How well do first-principles methods describe stillwellite-type PbBPO5?

Volume
- expt.: 11.55 Å³/atom (diffraction)
- calculated, GGA-PBEsol: 11.87 Å³/atom
- calculated, PET-MAD-S 1.6 (machine-learned potential): 11.92 Å³/atom
- calculated, r2SCAN meta-GGA: 11.91 Å³/atom
- calculated, r2SCANh: 11.85 Å³/atom
- calculated, HSE06 hybrid DFT: 11.97 Å³/atom
- calculated, MS-B86bl: 12.31 Å³/atom
- calculated, PET-OMat-S (machine-learned potential): 12.29 Å³/atom

Lattice constant a
- expt.: 6.851 Å (diffraction)
- expt.: 6.91 Å (X-ray diffraction)
- calculated, HSE06 hybrid DFT: 6.942 Å
- calculated, r2SCAN meta-GGA: 6.921 Å

Lattice constant c
- expt.: 6.871 Å (X-ray diffraction)
- expt.: 6.821 Å (diffraction)
- calculated, r2SCAN meta-GGA: 6.876 Å
- calculated, HSE06 hybrid DFT: 6.882 Å